Computed values

crystal & symmetry & system & experiment & functional & remark & result \\
\hline
TaNbMoAl & P4mm, #99 & - & - & MACE-MPA-0 (machine-learned potential) & - & bulk modulus K 171 GPa \\
WRu$_3$Cu$_2$ & P4/mmm, #123 & - & - & HSE & - & enthalpy of formation 0.39 eV per atom \\
CaLaPd$_2$Sb$_2$ & P$\bar{3}$m1, #164 & same cell size and shape as BaLaPd$_2$Sb$_2$ & - & HSE & - & D(E) averaged from about 0.2 eV below to about 0.2 eV above E$_F$ 0.234 states/eV per atom \\
WSTe & R3m, #160 & - & - & SevenNet-0+D3(BJ) (machine-learned potential) & - & lowest Γ-point phonon frequency excluding acoustic modes (imaginary reported as negative) 24.70 cm⁻¹ \\
RuMoCN & Amm2, #38 & - & - & GGA-PBEsol & without LO-TO splitting & ω$_{max}$(Γ) 693 cm⁻¹ \\
ordered ZnSe$_{0.75}$Te$_{0.25}$ & P3m1, #156 & - & - & PET-MAD-S 1.6 (machine-learned potential) & - & V/N 24.2 Å3/atom \\
HfTaTiSi$_6$ & P2, #3 & - & - & vdW-DF-cx & - & D(E) averaged from about 0.2 eV below to about 0.2 eV above E$_F$ 0.283 states/eV per atom \\
ScLiO2 & P63/mmc & - & - & MACE-MPA-0 (machine-learned potential) & - & V/N 12.8 Å3/atom \\
Cd$_2$HgZnS$_4$ & R3m, #160 & +3% axial strain in the [1$\bar{1}$00] direction & - & DSH+SOC & - & calculated E$_g$ (direct) 1.865 eV \\
ruthenium monosilicide & P2$_1$/c, #14 & - & RuSi (P213): band gap 0.26 eV (electrical transport) & HSE12s & - & calculated E$_{gap}$ 0.00 eV \\
MoAlC & P4/nmm, #129 & - & - & LAK & doubtful: it includes the strain energy of another functional's geometry & enthalpy of formation 0.17 eV per atom \\
ordered Sn$_{0.4}$Si$_{0.6}$ & Imm2, #44 & P = 3 GPa & - & PET-OMAD-S (machine-learned potential) & without LO-TO splitting & ω$_{max}$(Γ) 468 cm⁻¹ \\
ordered MoGe$_{0.25}$Sn$_{0.75}$ & P$\bar{4}$3m, #215 & - & - & r²SCAN & - & net spin moment 1.01 μ_B/atom \\
LiBiOSe & P4/nmm & - & - & rVV10 & - & directional harmonic mean hole mass ⟨1/m$_h$*⟩⁻¹ 0.696 m_e; isotropic shear modulus μ (Hill approximation) 31.33 GPa; Hill Young's modulus E$_H$ 80.61 GPa; stiffness matrix element C11 122.8 GPa; stiffness matrix element C12 50.33 GPa \\
silver zinc phosphate & I$\bar{4}$, #82 & - & - & MACE-MPA-0 (machine-learned potential) & - & bulk modulus K 54 GPa \\
AgY$_2$Sc & P4/mmm, #123 & - & - & GGA-PBEsol & - & Θ$_D$ (elastic) 235.5 K \\